Computed values

Within HSE06, the (010) surface of artroeite (H<sub>2</sub>PbAlO<sub>2</sub>F<sub>3</sub>) (11.6 Å film) (remark: doubtful) is found to have a theoretical lowest direct band-gap energy E<sub>dir</sub> of 5.788 eV.
Pd4Cu (Fmmm) was studied in r²SCAN, where its volume per atom equals 14.3 Å³ per atom.
Nb2S (C2/m) was studied in r²SCAN, where its unit-cell edge length a equals 13.76 Å, its b equals 3.367 Å and its lattice parameter c equals 9.158 Å.
Within HISS, the neutral Va<sub>N</sub> defect in ditungsten nitride (P6<sub>3</sub>/mmc, #194) (24-atom cell) is found to have a near-Fermi-level density of states (DOS, window half-width ≈ 0.4 eV) of 0.463 states/eV per atom.
The neutral Sb<sub>i</sub> defect in La<sub>5</sub>YSb<sub>6</sub> (C2/m, #12) (36-atom cell, from the pure elements) was studied in PBEsol, where its defect formation energy equals 2.40 eV.
Within HSE06, the Bi<sub>Ta</sub> defect (site 2 of 2) in Ta<sub>2</sub>WMoN<sub>4</sub> (P2/m, #10) (1 in 8) is found to have a near-Fermi-level density of states (DOS, window half-width ≈ 0.4 eV) of 0.297 states/eV per atom.
Ta substituting for Au (next to 10 Au and 2 Sn) in Au5Sn (R32) (1 in 20) was studied in BEEF-vdW (remark: doubtful: it includes the strain energy of another functional's geometry), where its substitution energy equals 0.77 eV.
V5W4Ru (P4/mmm) was studied in PBEsol, where its second-order elastic constant C<sub>33</sub> equals 449.5 GPa, its second-order elastic constant C<sub>44</sub> equals 72.80 GPa, its Poisson's ratio (Hill) equals 0.343, its aggregate compressional wave velocity V<sub>P</sub> equals 5.512 km/s, its v<sub>t</sub> (polycrystal) equals 2.695 km/s and its θ<sub>D</sub> from elastic constants equals 374.2 K.
Within HSE06, the (110) surface of Hf<sub>3</sub>ZrCo<sub>2</sub> (Pmc2<sub>1</sub>, #26) (11.4 Å film) is found to have a theoretical bandgap of 0.00 eV.
A neutral In vacancy (site 1 of 2) in In2Ga2Al3Sb7 (P1) (28-atom cell, from the pure elements) was studied in r²SCAN, where its defect formation energy equals 2.86 eV.
Within HSE06, the Mo<sub>Nb</sub> defect (site 2 of 4) in VNb<sub>4</sub>O<sub>12</sub> (P1, #1) (1 in 8) is found to have a unit-cell edge length a of 5.107 Å, a b of 5.558 Å, a lattice parameter c of 7.640 Å, an average bond length at the dopant site (6 nearest neighbors) of 1.950 Å and a volumetric strain based on volume per atom of 0.621 %.
The neutral Va<sub>Ga</sub> defect (site 4 of 7) in Ga<sub>7</sub>N<sub>2</sub>P<sub>2</sub>As<sub>3</sub> (P1, #1) (28-atom cell, from the pure elements) was studied in PBEsol+D3(BJ) (remark: doubtful: it includes the strain energy of another functional's geometry), where its defect formation energy equals 3.21 eV.
paraelectric barium aluminum oxide was studied in DD-RSH-CAM, where its theoretical widest gap in the density of states around E<sub>F</sub> equals 7.805 eV and its theoretical HOMO-LUMO gap equals 7.805 eV. Experimentally, BaAl2O4 (P63) has an optical gap of 6.5 eV (roughly, at 10 K, by ultraviolet excitation spectroscopy, on a powder).
The neutral Va<sub>Sr</sub> defect in SrPt<sub>3</sub>Ga<sub>2</sub> (P6/mmm, #191) (36-atom cell, from the pure elements) was studied in HSE06 (remark: doubtful: it includes the strain energy of another functional's geometry), where its defect formation energy equals 3.16 eV.
Within SG4, Pd<sub>3</sub>Pt<sub>3</sub>Ge<sub>8</sub> (P2/m, #10) is found to have a near-Fermi-level density of states (DOS, window half-width ≈ 0.4 eV) of 0.341 states/eV per atom.
In<sub>2</sub>Ga<sub>2</sub>TeS<sub>3</sub> (Fmm2, #42) was studied in r²SCAN (remark: doubtful: the cell and its end members may not have kept one structure), where its enthalpy of mixing ΔH<sub>mix</sub> from the I4/mcm end members InGaTe<sub>2</sub> and InGaS<sub>2</sub> equals 24.20 meV per atom.
Y<sub>6</sub>Mg<sub>3</sub>ZnGa<sub>2</sub> (Cm, #8) was studied in SevenNet-l3i5 (machine-learned potential), where its volume per atom equals 24.8 Å³ per atom.
PtAg<sub>2</sub>Cu<sub>4</sub> (R3m, #160) was studied in MACE-MPA-0 (machine-learned potential), where its G<sub>H</sub> equals 42.91 GPa, its E<sub>Hill</sub> equals 115.6 GPa, its second-order elastic constant C<sub>11</sub> equals 211.1 GPa, its second-order elastic constant C<sub>12</sub> equals 102.5 GPa, its second-order elastic constant C<sub>13</sub> equals 79.27 GPa and its second-order elastic constant C<sub>33</sub> equals 196.7 GPa.
Fe<sub>5</sub>Al<sub>6</sub> (Immm, #71) was studied in MGGAC, where its near-Fermi-level density of states (DOS, window half-width ≈ 0.4 eV) equals 0.588 states/eV per atom, its DOS spin polarization near E<sub>F</sub> equals -35.67 % and its max. atomic spin moment m<sub>s</sub> equals 2.313 μB.
Within HISS+SOC, Cu<sub>2</sub>RhI<sub>6</sub> (R-3, #148) is found to have a theoretical bandgap of 0.00 eV.
Within r²SCAN, the neutral Va<sub>Al</sub> defect (next to 6 Al and 6 Nb) in Nb<sub>2</sub>MoAlC<sub>2</sub> (P3m1, #156) (48-atom cell, from the pure elements) (remark: doubtful) is found to have a defect formation energy of 2.71 eV.
The (110) surface of TiTa<sub>4</sub>Mo<sub>5</sub> (P4/mmm, #123) (4.5 Å film) was studied in HSE06, where its work function Φ equals 4.64 eV.
Within MGGAC, a 2D sheet of stannous iodide (C2/m, #12) (1 layer) is found to have an IP of 6.22 eV. When SnI2 (C2/m) is measured, the ionisation energy is 5.64 eV (film, UPS).
Within PBEsol+U, MgCu<sub>2</sub>SiSe<sub>3</sub>Te (Cm, #8) (remark: doubtful) is found to have a hole effective mass m<sub>h</sub>* harmonically averaged over directions of 0.344 mₑ.